Computed values

GeSb2SeTe3 [R3m] / DFT-LDA / frequency of the lowest Γ-point optical mode (negative values denote imaginary frequencies) 42.86 cm-1
sudovikovite (platinum diselenide), isolated sheet, 1L / r²SCAN+D3(BJ) / computed electronic band gap 1.57 eV [measured: PtSe2 (1T monolayer, P-3m1): band gap 1.9 eV (monolayer, film, 8.5 K, scanning tunneling spectroscopy)]
AlGa5P2NAs3 [Pm] / SCAN (remark: doubtful: it includes the strain energy of another functional's geometry) / heat of formation -0.34 eV/atom
Cd3ZnS2Se2 [R3m], (11-20) surface, 8.2 Å film / GGA-PBEsol / mean nearest-neighbour distance 2.451 angstrom / vertical distance between the film's topmost and bottommost nuclei 7.036 angstrom / shortest nearest-neighbor distance 2.255 angstrom